## hexagonal Pd2Ge (space group P-62m)
r²SCAN results
share of sunlight that a flat surface absorbs: 43 %
plasmonic quality −ε1/ε2 at 633 nm: 0.00
reflectance at 633 nm: 54 %
transmittance of daylight through a film 10 nm thick: 18 %
contrast of the reflectance between polarisations at 633 nm: 1 points

## BeHCO (space group P-3m1)
HSE results
calculated band gap: 5.32 eV

## RbBiTi2O6 (space group R3)
GGA-PBEsol results
density: 6.41 g/cm³

## cubic Nb$_{6}$CdSb (space group Pm-3, cubic)
r²SCAN results
formation energy: -0.08 eV per atom

## cubic LiPdGa (space group F-43m, cubic)
r²SCAN results
width of the hyperbolic range of photon energy: 0.00 eV
chroma C*: 11
lightness L*: 90
redness a*: -4
yellowness b*: 10
least plasma energy over polarisations: 6.69 eV

## orthorhombic KCaBr$_{2}$Cl (space group Cmcm, orthorhombic)
at 0 K, the Pockels tensor results
largest clamped Pockels coefficient r: 0.00 pm/V
clamped n³r over the permittivity along the field in the best direction: 0.00 pm/V
largest clamped n³r: 0.00 pm/V

## rhombohedral Li$_{4}$CdP$_{2}$ (space group R3m, rhombohedral)
r2SCAN+rVV10 results
volume: 15.3 Å³ per atom

## Li2SeI6 (space group C2/m)
HSE results
calculated least direct gap: 1.68 eV

## rhombohedral PbSnTe$_{2}$ (space group R-3m, rhombohedral)
HSE06 with spin-orbit coupling results
band gap by HSE06 with spin-orbit coupling: 0.07 eV
inversion energy by HSE06 (negative if inverted): 0.07 eV

## rhombohedral lithium fluoride (LiF) (space group R3m, rhombohedral)
r²SCAN results
hydrostatic piezoelectric coefficient: 2.1 pC/N
least principal strain coefficient in a field along the polar axis: -8.6 pC/N
largest piezoelectric shear coefficient: 24.4 pC/N
largest coupling of a shear thickness vibration: 25.8 %

## Chevrel phase HoMo$_{6}$S$_{8}$
r2SCAN+rVV10 results
volume: 17.8 Å³ per atom
experimental value: volume = 17.87 Å³/atom (diffraction)

## O3-NaScO$_{2}$
GGA-PBEsol results
calculated least direct gap: 4.72 eV

## Hf3Al2 (space group P42/mnm)
PBEsol, Reuss's bound at 300 K results
Reuss bulk modulus at 300 K by PBEsol: 118 GPa

## Pd2TbP2 (space group I4/mmm)
PBEsol, at 300 K with vibrations results
volume at 300 K with vibrations by PBEsol: 16.28 Å³ per atom

## orthorhombic scandium oxyiodide (ScOI) (space group Pmmn, orthorhombic)
PBEsol, on the structure from r2SCAN+D4 results
electronic permittivity in PBEsol: 4.92

## orthorhombic NaSi$_{2}$N$_{3}$ (space group Cmc2$_{1}$, orthorhombic)
a calculation of effective masses (r2SCAN on HSE06's structure, without spin-orbit coupling) results
mean hole mass in r2SCAN: 1.82 mₑ
density-of-states mass of the electrons: 0.41 mₑ
electron mass in the lightest direction: 0.40 mₑ
electron mass in the heaviest direction: 0.44 mₑ
electrons' distance to the next band at their edge: 0.77 eV
density-of-states mass of the holes: 3.38 mₑ

## SrZn2F6 (space group P-31m)
r²SCAN results
volume: 14.1 Å³ per atom

## monoclinic Li$_{3}$ClF$_{6}$ (space group Cm, monoclinic)
r²SCAN results
electronic permittivity by r2SCAN: 2.21

## tetragonal NiPdZn$_{2}$ (space group I4/mmm, tetragonal)
r²SCAN results
volume: 12.8 Å³ per atom

## Co2CrO6 (space group P-31m)
r²SCAN results
formation energy: -1.43 eV per atom

## monoclinic CaGeP$_{2}$S$_{6}$ (space group P2$_{1}$, monoclinic)
HSE results
calculated least direct gap: 3.38 eV

## tetragonal CsAuH$_{2}$ (space group I4/mcm, tetragonal)
r2SCAN+rVV10 results
volume: 21.4 Å³ per atom

## hexagonal Y$_{2}$Zn$_{6}$Ge$_{3}$ (space group P-62m, hexagonal)
r2SCAN+rVV10 results
formation energy: -0.45 eV per atom

## orthorhombic sodium germanate (Na$_{2}$GeO$_{3}$) (space group Cmc2$_{1}$, orthorhombic)
r2SCAN+rVV10 results
formation energy: -1.98 eV per atom

## trigonal Cs$_{4}$CdC$_{16}$ (space group P-3m1, trigonal)
r²SCAN results
least plasma energy over polarisations: 0.31 eV
share of sunlight that a flat surface absorbs: 58 %
plasmonic quality −ε1/ε2 at 633 nm: 0.77
reflectance at 633 nm: 37 %
transmittance of daylight through a film 10 nm thick: 90 %
contrast of the reflectance between polarisations at 633 nm: 20 points

## trigonal Li$_{3}$HgTl$_{2}$ (space group P-3m1, trigonal)
a learned potential, Reuss's bound at 300 K, on a structure that the potential relaxed and DFT didn't results
Reuss bulk modulus at 300 K by a learned potential: 30.7 GPa

## tetragonal Zr$_{3}$Re$_{2}$In (space group P4/mmm, tetragonal)
r²SCAN results
net magnetic moment: 0.00 μB per atom

## BaPdTe (space group P-6m2)
r²SCAN results
complexity factor with 10²⁰ electrons per cm³ at 600 K: 3.1
complexity factor with 10²⁰ holes per cm³ at 600 K: 2.1

## Ti2GaN (space group P63/mmc)
r²SCAN results
phonon-limited resistivity at 300 K along the best direction in r2SCAN: 21.00 μΩ cm
ratio of the highest to the lowest resistivity by direction in r2SCAN: 1.15
phonon-limited resistivity at 77 K by Ziman's formula: 2.10 μΩ cm
rise of the phonon-limited resistivity with temperature at 300 K in r2SCAN: 0.42 % per K
Drude lifetime of the electrons at 300 K in r2SCAN: 15.7 fs
plasma energy in r2SCAN: 3.77 eV

## tetragonal K$_{2}$Mg$_{2}$BiSb$_{2}$ (space group P4/nmm, tetragonal)
r²SCAN results
formation energy: -0.57 eV per atom

## monoclinic Ti$_{3}$Ni$_{16}$Ru$_{4}$P$_{6}$ (space group C2, monoclinic)
r2SCAN, from the Fermi surface results
mean plasma frequency: 1.09 eV

## tetragonal potassium orthovanadate (K$_{3}$VO$_{4}$) (space group I-42m, tetragonal)
HSE results
calculated band gap: 5.19 eV